DFT results

Calculations on hexagonal intermetallic Sc₂ZnAl₃ (space group P6₃/mmc, #194) with SG4 yield a N(E) within ~0.4 eV of E_F of 0.691 states/eV per atom.
Calculations on the point defect W_Zr in hexagonal intermetallic ZrZn₃ (space group P6₃/mmc, #194) (1-in-6 replacement) with HSE06 yield a N(E) within ~0.4 eV of E_F of 0.314 states/eV per atom.
Calculations on orthorhombic Ag₂AsSe₃ (space group Imm2, #44) with PET-MAD-S 1.6 (machine-learned potential) yield a lowest zone-center optical phonon frequency (negative if imaginary) of 38.45 cm^-1.
Calculations on a (001)-oriented surface of orthorhombic intermetallic CaIrIn₂ (space group Cmcm, #63) (8.0 Å slab) with r2SCAN yield a N(E) within ~0.2 eV of E_F of 0.499 states/eV per atom.
With PBEsol, we obtain for the point defect Ir_Pt (site 2 of 2) in D022 VPt₃ (space group I4/mmm, #139) (1-in-24 replacement) a N(E) within ~0.4 eV of E_F of 0.981 states/eV per atom, a spin polarization around the Fermi energy of 8.91 %, a total magnetization of the cell of 1.899 Bohr magnetons and a highest spin moment of any atom of 0.289 Bohr magnetons.
With HSE06+BSE, we obtain for a (110)-oriented surface of tetragonal rubidium gold carbide RbAuC₂ (space group P4/mmm, #123) (6.3 Å slab) a lowest direct exciton binding energy of 1.658 eV and a lowest bright exciton energy of 2.206 eV.
With HISS, we obtain for a (010)-oriented surface of monoclinic indium gold zirconium telluride InAuZrTe₃ (space group P2₁/m, #11) (4.1 Å slab) an ionization energy of 5.97 eV.
With r2SCAN, we obtain for orthorhombic intermetallic Zr₂Pd₂Au (space group Cmcm, #63) a cell parameter a of 15.00 Å, a lattice constant b of 4.974 Å, a cell length c of 4.910 Å, a mass density of 10.74 g/cm³, a mean nearest-neighbour distance of 2.789 Å and a minimum interatomic distance of 2.763 Å.
Calculations on a neutral Ti vacancy (site 1 of 2) in ZrTi4NbN6 (space group P2/m) (24-atom cell, from the pure elements) with vdW-DF-cx (remark: doubtful: it includes the strain energy of another functional's geometry) yield a ΔE_f of 3.34 eV.
With HSE06, we obtain for orthorhombic intermetallic SrCa₂Pt (space group Pnma, #62) a calculated HOMO-LUMO energy gap ΔE_HL of 0.000 eV.
Calculations on the neutral point defect V_Se (site 1 of 3) in monoclinic scandium platinum selenide Sc₆PtSe₅ (space group C2/m, #12) (36 atoms per supercell, pure elements as reference) with r2SCAN+SOC (remark: doubtful: it includes the strain energy of another functional's geometry) yield a ΔE_f of 4.62 eV.
With PBEsol+DMFT, we obtain for rhombohedral Cu₂Cr₃AsS₈ (space group R3̄m, #166) a largest paramagnetic-state d-shell local moment at long times of 2.876 Bohr magnetons and a highest instantaneous on-site magnetic moment of the d electrons of 3.153 Bohr magnetons.
Calculations on a (111)-oriented surface of cubic copper phosphide Cu₂P (space group Fm3̄m, #225) (15.6 Å slab) with r2SCAN yield a mean nearest-neighbour distance of 2.322 Å, a separation of the film's two opposite outermost atomic planes of 13.41 Å and a minimum interatomic distance of 2.242 Å.
Calculations on monoclinic intermetallic Ca₃Pd₂Ag₇ (space group C2/m, #12) with BEEF-vdW yield a N(E) within ~0.4 eV of E_F of 0.409 states/eV per atom.
Calculations on the point defect Sn_Al in hexagonal intermetallic HfCu₂Al (space group P6₃/mmc, #194) (1-in-8 replacement) with r2SCAN yield a N(E) within ~0.4 eV of E_F of 0.322 states/eV per atom.
With TASK, we obtain for a sheet of monoclinic AgGaP₂S₆ (space group C2, #5) (1-layer slab) a directionally averaged hole effective mass (harmonic mean) of 1.074 m₀.
With HSE06, we obtain for tetragonal intermetallic TaNbCrRu (space group P4mm, #99) a calculated energy band gap of 0.00 eV.
With r2SCAN+SOC, we obtain for a (010)-oriented surface of orthorhombic RbAu₂PSe₄ (space group I222, #23) (4.0 Å slab) (remark: doubtful: it includes the strain energy of another functional's geometry) a surface energy σ of 0.12 J/m².
Calculations on AgBi2Se3Cl (space group P21/m) with HSE06 yield a calculated largest E_g near the Fermi energy of 1.112 eV and a calculated HOMO-LUMO energy gap ΔE_HL of 1.112 eV.
Calculations on the neutral point defect Ir_Ge (site 3 of 3) in tetragonal lanthanum iridium rhodium germanide La₂Ir₃RhGe₄ (space group P4̄m2, #115) (30 atoms per supercell, pure elements as reference) with r2SCAN yield a ΔE_f of 1.97 eV.
With r2SCAN, we obtain for the point defect P_Se (next to 2 Hf and 1 V) in monoclinic hafnium zirconium vanadium selenide Hf₂ZrV₂Se₁₀ (space group C2/m, #12) (x_P = 5%) a highest spin moment of any atom of 1.481 Bohr magnetons.
With MACE-MPA-0 (machine-learned potential), we obtain for tetragonal intermetallic YZrZn₂ (space group P4/mmm, #123) a V/N of 20.4 Å^3/atom.
Calculations on 1T-Li₂NiO₂ with r2SCAN yield a V/N of 8.3 Å^3/atom. In the lab, Li2NiO2 (Immm) shows a volume of 9.39 Å³/atom (diffraction).
Calculations on Ti2TaSi6 (space group C222) with PBEsol yield a N(E) within ~0.4 eV of E_F of 0.317 states/eV per atom.
Calculations on a (11-20) film of intermetallic Ni₂CuIn₂ (slab thickness of about 8 Å, surface indexed in the ordered cell) with HSE06 yield a N(E) within ~0.2 eV of E_F of 0.447 states/eV per atom.
Calculations on a (112̄0)-oriented surface of alpha-NaCoO₂ (4.3 Å slab) with r2SCAN (remark: doubtful: the run may have ended in a false, metastable or unconverged electronic or spin state) yield an electron affinity χ of 4.39 eV.
Calculations on the point defect Mg_Sb in monoclinic BaAgSbSe₃ (space group P2₁/m, #11) (1-in-4 replacement) with r2SCAN+SOC (remark: doubtful: it includes the strain energy of another functional's geometry) yield a ΔE_sub of -2.09 eV.
Calculations on a (010)-oriented surface of orthorhombic titanium vanadium oxide Ti₂VO₆ (space group Pnnm, #58) (9.9 Å slab) with r2SCAN yield an electron affinity χ of 5.10 eV.
Calculations on the (10-10) surface of ScPt3Al2 (space group P63/mmc) (3.7 Å film) with HSE06 yield a work function Φ of 4.47 eV.
Calculations on the point defect Pd_Rh in Heusler LiRhGa₂ (1-in-8 replacement) with HISS yield a N(E) within ~0.4 eV of E_F of 0.280 states/eV per atom.
With r2SCAN, we obtain for a (100)-oriented surface of orthorhombic intermetallic CrRu₂ (space group Pnma, #62) (7.7 Å slab) a surface energy σ of 3.14 J/m².
With r2SCAN+D3(BJ)-ATM, we obtain for a sheet of InGeS3 (space group P-31m) (1 layer) an ionization energy of 6.59 eV.